SCAN0 run on NaNbO3 [Pm-3m], at 4 GPa finished: cell volume per atom = 12 Å³/atom; vs experimental value: NaNbO3 (Pm-3m) at ambient pressure: volume = 12.24 Å³/atom (diffraction)
HSE06+D3(BJ) run on NbHf3S8 [No. 166] finished: theoretical energy band gap = 0.0 eV